When Zr5Cr [Cmmm] is calculated with EV93, the net magnetic moment is 0.27 μB/atom. We ran BEEF-vdW on trigonal Zr3Ti3CN2 [P31m, no. 157] and found that its net magnetic moment is 0.12 μB/atom. When trigonal LaNiO6Br [P312, no. 149] is calculated with DFT-PBEsol (remark: not the ground state; doubtful: two programs disagree under PBEsol), the net magnetic moment is 0.22 μB/atom. We ran r2SCAN+rVV10 on MnRuCl6 [C2/m] and found that its net magnetic moment is 0.86 μB/atom. We ran DFT-HSE06 on orthorhombic RuNi5 intermetallic [Amm2, no. 38] (+3.6% biaxial strain in the (010) plane) (remark: doubtful: the cells may be in different spin or electronic states, so their differences needn't come from the stated change) and found that its net magnetic moment is 0.93 μB/atom. Measurements on Fe1.5Ge (alloy, Ni2In type, P63/mmc) find a saturation moment per atom of 0.84 μB. When rhombohedral iron germanide (Fe3Ge2) [R-3m, no. 166] (spins parallel) is calculated with PBEsol+SOC, the net magnetic moment is 0.97 μB/atom. In the lab, Mn2CoSn (F-43m) at ambient pressure shows a saturation moment per atom of 0.745 μB (polycrystal, 5 K, SQUID). When cubic Mn2CoSn intermetallic [F-43m, no. 216] (at 15 GPa) is calculated with DFT (LDA), the net magnetic moment is 0.75 μB/atom. When tetragonal manganese iron sulfide (MnFeS2) [P-4m2, no. 115] (-1% biaxial strain in the (001) plane) is calculated with DFT (LDA) (remark: not the ground state), the net magnetic moment is 0.09 μB/atom. When rhombohedral iron antimonide (Fe2Sb3) [R-3c, no. 167] (+1.5% biaxial strain in the (0001) plane) is calculated with DFT-PBEsol, the net magnetic moment is 0.19 μB/atom. When orthorhombic Mo3Pt3Co2 intermetallic [Pmm2, no. 25] (+3% shear strain between [001] and [100]) is calculated with DFT-PBEsol, the net magnetic moment is 0.36 μB/atom. When a two-dimensional crystal of CoCrS2Br2 (-1% uniaxial strain along a shortest lattice vector) is calculated with DFT-HSE06, the net magnetic moment is 0.50 μB/atom. Experiment gives YbFeO3 (Pnma) a saturation moment per atom of 0.009 μB (orthoferrite, in a saturating field, weak ferromagnetic moment of canted antiferromagnet). We ran DFT-PBEsol on orthorhombic YbFeO3 [Pnma, no. 62] (remark: doubtful) and found that its net magnetic moment is 0.70 μB/atom. We ran LAK on tetragonal lanthanum nickel oxide (LaNiO2) [P4/mmm, no. 123] (at 15 GPa) and found that its net magnetic moment is 0.24 μB/atom. When CsKMoBr6 [F-43m] is calculated with HISS, the net magnetic moment is 0.22 μB/atom. We ran DFT-r2SCAN on monoclinic lanthanum zinc iridium oxide (La2ZnIrO6) [P2_1/c, no. 14] (at 7.5 GPa) and found that its net magnetic moment is 0.10 μB/atom. When trigonal Rh5Co intermetallic [P-3m1, no. 164] (-0.5% biaxial strain in the (0001) plane) is calculated with DFT-PBEsol, the net magnetic moment is 0.31 μB/atom. We ran DFT-r2SCAN on tetragonal EuCu4Sn2 intermetallic [I4/mcm, no. 140] and found that its net magnetic moment is 1.00 μB/atom. We ran r2SCAN+rVV10 on tetragonal barium cobalt platinum nitride (Ba2CoPtN) [P4/mmm, no. 123] (at 4 GPa) and found that its net magnetic moment is 0.00 μB/atom. When Mn2Ni3Au3 [Pmmm] is calculated with SOGGA11, the net magnetic moment is 1.16 μB/atom. When monoclinic Fe2Rh3Pt2 intermetallic [C2/m, no. 12] (on the lattice of Ir2Rh3Pt2) is calculated with DFT-HSE06, the net magnetic moment is 1.50 μB/atom. When cubic VFe3 intermetallic [Pm-3n, no. 223] is calculated with MS-B86bl (remark: doubtful), the net magnetic moment is 1.31 μB/atom. We ran DFT-HSE06 on orthorhombic gadolinium cobalt germanide (GdCoGe3) [Pmn2_1, no. 31] and found that its net magnetic moment is 1.39 μB/atom. When tetragonal Pb4Fe3O8I [P4/mmm, no. 123] (at 3 GPa) is calculated with AM05, the net magnetic moment is 0.75 μB/atom. We ran vdW-DF2 on cubic CrFe4Rh intermetallic [F-43m, no. 216] (remark: doubtful) and found that its net magnetic moment is 0.86 μB/atom. We ran DFT (LDA) on tetragonal iron nickel germanide (FeNi6Ge) [P4/mmm, no. 123] (+1.6% uniaxial strain along [001]) and found that its net magnetic moment is 0.63 μB/atom. We ran DFT-r2SCAN on Co12PdRu3 [P-6m2] and found that its net magnetic moment is 1.40 μB/atom. When ScMnSn [Pnma] is calculated with DFT-HSE06, the net magnetic moment is 0.00 μB/atom. When tetragonal Co2Ru2GeSi [P4mm, no. 99] is calculated with HISS (remark: doubtful: the cell isn't fully relaxed), the net magnetic moment is 0.98 μB/atom. When rhombohedral iridium gold fluoride (IrAuF6) [R-3, no. 148] is calculated with DFT (LDA), the net magnetic moment is 0.00 μB/atom. As measured, unstrained LaFeO3 (orthorhombic perovskite, Pnma) has a saturation moment per atom of 0.0088 μB (single crystal, in a saturating field, weak ferromagnetic moment of canted antiferromagnet). We ran DFT-r2SCAN on rhombohedral LaFeO3 (+2% uniaxial strain along [11-20], other dimensions held) (remark: doubtful: the cells may differ in a second way, such as a distortion that only some of them made, so their differences needn't come from the stated change) and found that its net magnetic moment is 1.00 μB/atom. We ran DFT-r2SCAN on monoclinic hafnium tantalum titanium oxide (HfTa2TiO8) [P2/m, no. 10] and found that its net magnetic moment is 0.16 μB/atom. We ran SOGGA on Co3AgCu4 [Cm] and found that its net magnetic moment is 0.62 μB/atom.